Calculated properties

- copper aluminum selenide (Pmn21): r²SCAN cell volume per atom 21.8 A^3/atom; vs experimental value: CuAlSe2 (I-42d): volume = 21.54 Å³/atom (diffraction)
- FeCo3Pt4Ni6 (Pm): HSE (remark: doubtful: the cell isn't fully relaxed) cell volume per atom 13.0 A^3/atom
- BaPtP6 (C2/m): r²SCAN (remark: doubtful) cell volume per atom 22.8 A^3/atom
- LaRhPtSi2 (P4/nmm): r²SCAN cell volume per atom 17.9 A^3/atom
- TiSn3S8 (R-3m), +2% biaxial strain in the (11-20) plane: GGA-PBEsol cell volume per atom 22.8 A^3/atom
- La2Y2In2O (I4/mmm): MACE-MPA-0 (machine-learned potential) cell volume per atom 27.0 A^3/atom
- Y4GeBiSe2 (Imma): r²SCAN cell volume per atom 26.5 A^3/atom
- ScGaAl2O6 (P-3m1), -3% strain applied along the [0001] axis: r²SCAN cell volume per atom 9.8 A^3/atom
- TaTiSi (P4/nmm): r²SCAN cell volume per atom 16.5 A^3/atom
- L10 TiRh: r²SCAN cell volume per atom 14.8 A^3/atom; vs experimental value: volume = 14.60 Å³/atom (diffraction)
- Li3BiTe4 (I4/mmm): PET-MAD-S 1.6 (machine-learned potential) cell volume per atom 27.8 A^3/atom
- Au6InSn (Cmmm): r²SCAN cell volume per atom 19.2 A^3/atom
- zinc indium selenide (R3m), +3% equibiaxial strain in (0001): rev-vdW-DF2 cell volume per atom 27.7 A^3/atom; vs experimental value: unstrained ZnIn2Se4 (I-4): volume = 26.60 Å³/atom (diffraction)
- CaPd4O8 (R-3m), -1.5% equibiaxial strain in (0001): GGA-PBEsol cell volume per atom 13.7 A^3/atom
- BaRu2Ga5 (Immm): MACE-MPA-0 (machine-learned potential) cell volume per atom 20.8 A^3/atom
- Sr2OsBiO6 (R-3): r²SCAN cell volume per atom 14.6 A^3/atom